Simulation summary

beta-SnS (space group Cmcm, orthorhombic) by r2SCAN+rVV10 => density 5.235 g/cm³, mean distance to the nearest neighbour 2.575 Å, lattice constant a 4.067 Å, lattice constant b 11.57 Å, lattice constant c 4.067 Å, shortest distance from Sn to another atom 2.575 Å; vs experimental value: SnS (Pnma): density = 5.08 g/cm³ (288 to 298 K)
MoWS<sub>4</sub> (space group P-6m2, hexagonal), biaxial ε<sub>∥</sub> = -1%, (0001) plane by PBE+D3(BJ) (remark: without LO-TO splitting) => top optical phonon 471 cm-1
Cu2V2O7 (space group C2/m), +1.12% shear strain between [100] and [010] by DFT (PBE) => largest spin moment on one atom 0.494 μB, energy relative to the unstrained cell 0.044 meV/atom, shear stress 0.084 GPa; vs experimental value: unstrained Cu2V2O7 (Fdd2): ordered moment = 0.93 μB (for Cu, neutron diffraction)
W<sub>3</sub>MoS<sub>8</sub> (space group Imm2, orthorhombic), biaxial ε<sub>∥</sub> = -2%, (010) plane by PBE+D3(BJ) => hole mass (harmonic mean over directions) 0.751 m_e, energy relative to the unstrained cell 13.35 meV/atom, mean in-plane stress, positive in tension -6.378 GPa
TiNbInC (space group P6<sub>3</sub>mc, hexagonal) by SevenNet-0 (machine-learned potential) => shear modulus (Hill average) 47.71 GPa, Young's modulus (Hill average) 127.9 GPa, elastic constant C11 192.1 GPa, elastic constant C12 95.28 GPa, elastic constant C13 103.9 GPa, elastic constant C33 215.8 GPa
MgZnSe<sub>2</sub> (space group R-3m, rhombohedral) by DFT (PBE) => mean electron mass 0.21 m_e
BaCaZr<sub>2</sub>O<sub>6</sub> (space group Pmm2, orthorhombic) by SevenNet-l3i5 (machine-learned potential) => shear modulus (Hill average) 58.55 GPa, Young's modulus (Hill average) 151.9 GPa, Poisson's ratio (Hill average) 0.297, longitudinal speed of sound in a polycrystal 6.367 km/s, transverse speed of sound in a polycrystal 3.419 km/s, elastic Debye temperature 459.7 K
Fe<sub>6</sub>PdNi (space group P4/mmm, tetragonal) by DFT (PBEsol) => net moment 2.1 μB/atom
SnSi<sub>7</sub>C<sub>8</sub> (space group P3m1, trigonal) by GFN1-xTB (tight binding) => hole mass (harmonic mean over directions) 1.241 m_e
HfTiV<sub>2</sub>O<sub>8</sub> (space group Imm2, orthorhombic), biaxial ε<sub>∥</sub> = -0.8%, (001) plane by PBE+rVV10L => density of states within about 0.4 eV of the Fermi level 0.325 states/eV per atom, spin polarisation near the Fermi level 89.30 %, largest spin moment on one atom 0.998 μB
Ca<sub>2</sub>MgZn<sub>3</sub>O<sub>6</sub> (space group R3, rhombohedral), biaxial ε<sub>∥</sub> = -2%, (0001) plane by PBE+D3(BJ) => mean electron mass 0.26 m_e
Zr<sub>3</sub>NbC<sub>4</sub> (space group R-3m, rhombohedral), +2.4% uniaxial deformation along [1-100] by vdW-DF-cx => density of states within about 0.2 eV of the Fermi level 0.276 states/eV per atom
SiC (space group R3m, rhombohedral) by DFT (PBEsol) => calculated smallest direct gap 1.839 eV; vs experimental value: SiC (3C, F-43m): smallest direct gap = 6.0 eV (298 K)
YCrO<sub>3</sub> (space group Pnma, orthorhombic), +2% (100) biaxial strain, out-of-plane dimension fixed by r2SCAN meta-GGA (remark: not the ground state) => net moment 0.6 μB/atom
InAlAsBi (space group Pmm2, orthorhombic), biaxial ε<sub>∥</sub> = -3%, (100) plane by RPBE => energy relative to the unstrained cell 16.25 meV/atom, mean in-plane stress, positive in tension -2.643 GPa
WCrO<sub>6</sub> (space group P4/mmm, tetragonal) by PET-OMat-S (machine-learned potential) => shear modulus (Hill average) 98.57 GPa, Young's modulus (Hill average) 239.9 GPa, elastic constant C11 441.4 GPa, elastic constant C12 15.34 GPa, elastic constant C13 0.76 GPa, elastic constant C33 361.7 GPa
SnGeSi<sub>2</sub>O<sub>8</sub> (space group P2/m, monoclinic), +2% uniaxial deformation along [010] by HSE06@PBE => calculated smallest direct gap 3.867 eV
Hf<sub>3</sub>TiN<sub>4</sub> (space group Pm-3m, cubic) by DFT (PBEsol) => density of states within about 0.2 eV of the Fermi level 0.363 states/eV per atom, shear modulus (Hill average) 179.8 GPa, Young's modulus (Hill average) 447.4 GPa, elastic constant C11 660.4 GPa, elastic constant C12 107.3 GPa, elastic constant C44 133.8 GPa
Li<sub>2</sub>BaTa<sub>2</sub>O<sub>7</sub> (space group I4/mmm, tetragonal), uniaxial strain ∥ [110]: +1.5%, transverse dimensions constant by vdW-DF-cx => hole mass (harmonic mean over directions) 1.422 m_e
WC-type NbN (space group P-6m2, hexagonal), at p = 5 GPa by PET-OMAD-S (machine-learned potential) => volume 10 Å³/atom; vs experimental value: NbN (P-6m2) at ambient pressure: volume = 10.44 Å³/atom (diffraction)
GeSiP2O (space group Cc) by SevenNet-l3i5 (machine-learned potential) => bulk modulus 26 GPa
GeCrTe3, sheet by r2SCAN meta-GGA => largest spin moment on one atom 3.244 μB
Mg<sub>6</sub>TeSO<sub>12</sub> (space group R-3, rhombohedral) by DFT (PBEsol) => shear modulus (Hill average) 73.51 GPa, Young's modulus (Hill average) 187.5 GPa, elastic constant C11 249.5 GPa, elastic constant C12 104.4 GPa, elastic constant C13 81.15 GPa
WPCl, two-dimensional crystal, under an in-plane biaxial strain of +1% by HSE06@PBE (remark: doubtful) => ionization energy 6.6 eV
AlBN2 (space group Cm), +4.5% uniaxial strain along [010], other dimensions held by DFT (PBEsol) => mean electron mass 0.75 m_e
dhcp Al (space group P6<sub>3</sub>/mmc, hexagonal) by DFT (PBEsol) (remark: without LO-TO splitting) => top optical phonon 322 cm-1
Ti<sub>2</sub>VWMn<sub>4</sub> (space group R-3m, rhombohedral) by DFT (PBEsol) => net moment 0.0 μB/atom
Ga6P5As (space group C222) by r2SCAN meta-GGA => volume 21 Å³/atom
Mg<sub>5</sub>ZnO<sub>6</sub> (space group C2/m, monoclinic), +1.5% (010) biaxial strain, out-of-plane dimension fixed by revPBE+D3(BJ) => mean electron mass 0.32 m_e
CdTaO<sub>3</sub> (space group Pm-3m, cubic), cell parameters taken from HgTaO<sub>3</sub> by SevenNet-0 (machine-learned potential) => lowest optical phonon at the zone centre (negative if imaginary) -109.4 cm⁻¹
anatase-type ZrO<sub>2</sub> by DFT (PBE) => bulk modulus 173 GPa; vs experimental value: ZrO2 (phase not stated): bulk modulus = 212 GPa
Ta<sub>2</sub>MoHg (space group Fm-3m, cubic), at p = 8 GPa by DFT (PBEsol) => volume 17 Å³/atom